fluorite-type Al$_{2}$Cu / DFT-PBEsol / elastic tensor component C$_{44}$: 65.27 GPa / VRH Poisson's ratio: 0.261 / longitudinal acoustic velocity (polycrystalline average): 6.632 km/s / S-wave velocity of the polycrystalline material: 3.770 km/s / elastic Debye temperature θ$_{D}$: 497.8 K [lab value: Al2Cu (I4/mcm): Poisson's ratio 0.34, Debye temperature 402 K (single crystal, from elastic constants, pulse-echo-overlap elastic constants at 4.2 K)]
InLa in Pm-3m, using the ThLa cell parameters / DFT-r2SCAN / elastic tensor component C$_{44}$: 27.98 GPa / VRH Poisson's ratio: 0.277 / longitudinal acoustic velocity (polycrystalline average): 3.023 km/s / S-wave velocity of the polycrystalline material: 1.680 km/s / elastic Debye temperature θ$_{D}$: 171.6 K
SnHf$_{5}$N$_{8}$ in R-3m / MACE-MPA-0 (machine-learned potential) / elastic tensor component C$_{44}$: 61.25 GPa / VRH Poisson's ratio: 0.319 / longitudinal acoustic velocity (polycrystalline average): 5.196 km/s / S-wave velocity of the polycrystalline material: 2.679 km/s / elastic Debye temperature θ$_{D}$: 377.6 K
MgSnTe2 in P4/mmm / DFT-PBE / elastic tensor component C$_{44}$: 17.48 GPa / VRH Poisson's ratio: 0.251 / longitudinal acoustic velocity (polycrystalline average): 3.742 km/s / S-wave velocity of the polycrystalline material: 2.159 km/s / elastic Debye temperature θ$_{D}$: 229.6 K
NaAgF$_{2}$ in P4/mmm / PET-MAD-S 1.6 (machine-learned potential) / elastic tensor component C$_{44}$: 11.88 GPa / VRH Poisson's ratio: 0.393 / longitudinal acoustic velocity (polycrystalline average): 3.972 km/s / S-wave velocity of the polycrystalline material: 1.671 km/s / elastic Debye temperature θ$_{D}$: 233.2 K
HfZrSi$_{2}$Se$_{8}$ in I-4m2 / MACE-MPA-0 (machine-learned potential) / elastic tensor component C$_{44}$: 20.73 GPa / VRH Poisson's ratio: 0.316 / longitudinal acoustic velocity (polycrystalline average): 3.899 km/s / S-wave velocity of the polycrystalline material: 2.022 km/s / elastic Debye temperature θ$_{D}$: 227.3 K
TaSiC2 in P63mc / SevenNet-l3i5 (machine-learned potential) / elastic tensor component C$_{44}$: 50.26 GPa
Ce$_{2}$ZrSe$_{6}$ in P-3m1 / SevenNet-0 (machine-learned potential) (remark: doubtful: it relaxed to a cell whose proportions differ from the given one's by over 8%) / elastic tensor component C$_{44}$: 20.35 GPa / VRH Poisson's ratio: 0.376 / longitudinal acoustic velocity (polycrystalline average): 3.624 km/s / S-wave velocity of the polycrystalline material: 1.614 km/s / elastic Debye temperature θ$_{D}$: 182.1 K
SrCaNb$_{2}$O$_{6}$ in P4/mmm / SevenNet-0 (machine-learned potential) / elastic tensor component C$_{44}$: 38.83 GPa / VRH Poisson's ratio: 0.344 / longitudinal acoustic velocity (polycrystalline average): 7.200 km/s / S-wave velocity of the polycrystalline material: 3.515 km/s / elastic Debye temperature θ$_{D}$: 494.1 K
InGa$_{2}$AlSb$_{4}$ in R3m / PET-MAD-S 1.6 (machine-learned potential) / elastic tensor component C$_{44}$: 22.72 GPa / VRH Poisson's ratio: 0.271 / Vickers hardness H$_{V}$ from an empirical formula: 3.826 GPa / longitudinal acoustic velocity (polycrystalline average): 3.929 km/s / S-wave velocity of the polycrystalline material: 2.204 km/s / elastic Debye temperature θ$_{D}$: 233.5 K
Sc$_{3}$Y$_{2}$N$_{5}$ in I4/mmm / DFT-PBEsol / elastic tensor component C$_{44}$: 141.8 GPa / VRH Poisson's ratio: 0.199 / longitudinal acoustic velocity (polycrystalline average): 8.628 km/s / S-wave velocity of the polycrystalline material: 5.290 km/s / elastic Debye temperature θ$_{D}$: 748.5 K
MoNbCN in P4/mmm / PET-OMat-S (machine-learned potential) / elastic tensor component C$_{44}$: 67.09 GPa / VRH Poisson's ratio: 0.326 / longitudinal acoustic velocity (polycrystalline average): 7.439 km/s / S-wave velocity of the polycrystalline material: 3.780 km/s / elastic Debye temperature θ$_{D}$: 571.9 K